Calculated properties

DFT-r2SCAN run on Ni2PdCoSi2Ge2 (space group Pm, monoclinic) finished: mean density of states in a window of roughly ±0.2 eV centred on EF = 0.281 states/eV per atom
SevenNet-0+D3(BJ) (machine-learned potential) run on ZrMg2SiO6 (space group R3, rhombohedral) finished: bulk modulus B = 146 GPa
DFT-PBE run on Pb2KPF2 (space group P-6m2, hexagonal), at 2 gigapascals finished: volume = 22.6 Å³/atom
DFT-PBE run on fcc Al, at 4.5 gigapascals finished: mean density of states in a window of roughly ±0.2 eV centred on EF = 0.373 states/eV per atom, average Fermi velocity = 14.80 10⁵ m/s
PET-OMat-S (machine-learned potential) run on V3Si4As2 (space group C222, orthorhombic) finished: enthalpy of formation = -0.30 eV atom⁻¹
DFT-PBEsol run on MnFePtNi (space group Cmmm) finished: lattice parameter b = 10.40 angstrom, length of lattice vector c = 2.657 angstrom, crystal density = 12.18 g/cm3, nearest-neighbor distance averaged over all atoms = 2.528 angstrom
DFT-PBE run on NbScO4 (space group Cmmm, orthorhombic), (010)-plane biaxial strain: -2.4% finished: CBM effective mass = 0.86 mₑ
DFT-PBE run on V3Mo3C4 (space group Amm2) finished: length of lattice vector a = 2.981 angstrom, lattice parameter b = 8.265 angstrom, length of lattice vector c = 8.304 angstrom
DFT-PBE run on LaLuAl2O6 (space group I-42m), +2.4% uniaxial strain along [001] finished: CBM effective mass = 0.75 mₑ
DFT-PBE run on defect chalcopyrite Ga2MnS4 finished: crystal density = 3.401 g/cm3, nearest-neighbor distance averaged over all atoms = 2.338 angstrom, length of lattice vector a = 5.484 angstrom, length of lattice vector c = 10.48 angstrom, average distance from the Mn site to its 4 nearest neighbors = 2.411 angstrom; vs experimental value: a = 5.46 Å (single crystal, X-ray diffraction); Ga2MnS4 (α, C2/c): density 3.6 g/cm³ (X-ray density)
DFT-PBE run on Pr3CoGe2 (space group Pnma) finished: enthalpy of formation = -0.64 eV atom⁻¹
DFT-PBEsol run on HfGe2 (space group Fddd, orthorhombic) finished: mean density of states in a window of roughly ±0.2 eV centred on EF = 0.341 states/eV per atom